Calculated properties

ordered InP0.75As0.25, (11-20) thin film, ~10 Å thick ({110} of the parent cubic lattice), outermost As replaced by Sb by hybrid DFT (HSE06) → ionization energy 5.43 eV
orthorhombic ordered Cd0.75Hg0.25Se [Amm2] by WC → V/N 28.1 Å^3/atom
NiAs-type TiS, Au_Ti, 1 in every 18 substituted by mBEEF (remark: doubtful: it includes the strain energy of another functional's geometry) → energy of substitution 3.93 eV
tetragonal CaSiN2 [I-42d], v_Si^0, supercell of 64 atoms by r2SCAN+D4 → theoretical largest energy gap near the Fermi level 2.239 eV, theoretical highest occupied to lowest unoccupied eigenvalue gap 0.715 eV; vs measured: undoped CaSiN2 (Pbca): optical gap 4.5 eV (at an unstated temperature, by diffuse reflectance)